Computed values

compound  space group  functional  remark  formation enthalpy [eV/atom]  experimental value
orthorhombic Y2ZrNiCu2Al3  No. 38  r²SCAN+rVV10  -  -0.52  -
rhombohedral InGa2BAs4  No. 160  PET-MAD-S 1.6 (machine-learned potential)  -  -0.15  -
orthorhombic ordered Nb3Mo1.5W0.5  No. 38  PET-OMAD-S (machine-learned potential)  -  -0.09  -
orthorhombic YAgTe2  No. 19  r²SCAN+D3(BJ)  -  -1.09  -
NbO2F  Cc  r²SCAN+D3(BJ)  -  -3.05  -
tetragonal YHfRuAg  No. 99  HSE06  -  -0.47  -
orthorhombic VMnIrPt  No. 47  WC  doubtful: it includes the strain energy of another functional's geometry  -0.43  -
hexagonal RuIr  No. 187  PBEsol  -  -0.03  -
cubic Rb2NaIrCl6  No. 225  vdW-DF3-opt2  -  -1.55  -
tetragonal Bi2O2Se  No. 139  MS0  -  -0.93  formation enthalpy -437.7 kJ/mol (298 K, temperature dependence of measured decomposition pressure)
Rb2AuCl  P4/mmm  WC  -  -1.04  -
monoclinic Ta3WCN3  No. 6  HSE06  doubtful: it includes the strain energy of another functional's geometry  -0.97  -
tetragonal LaZnGe3  No. 119  MACE-MPA-0 (machine-learned potential)  doubtful: it relaxed to a cell whose proportions differ from the given one's by over 8%  -0.30  -
HfMoNi2Ge4  P4mm  HSE06  -  -0.35  -
trigonal Sn2As2STe4  No. 164  HSE06  doubtful: it includes the strain energy of another functional's geometry  -0.10  -
orthorhombic LaPdMgGa2  No. 22  BEEF-vdW  -  -0.60  -
BaSr5Zr6O18  P-6m2  PBEsol  -  -3.27  -
GaAl2SbP2  Cm  revTPSS  doubtful: it includes the strain energy of another functional's geometry  -0.33  -
rhombohedral ordered SrMg0.5Zn0.5  No. 160  PET-OMat-S (machine-learned potential)  -  -0.06  -
trigonal MgBePH  No. 156  PBEsol  -  -0.35  -
monoclinic In4NSbPAs  No. 8  LDA  -  -0.07  -
monoclinic Ba2Sr2AsSbBr2  No. 10  vdW-DF3-opt1  -  -1.68  -
orthorhombic ordered Ta0.5Nb0.5Sb  No. 25  r²SCAN-L  doubtful: it includes the strain energy of another functional's geometry  -0.06  -
Zr2InZn6  P6/mmm  PBEsol  -  -0.18  -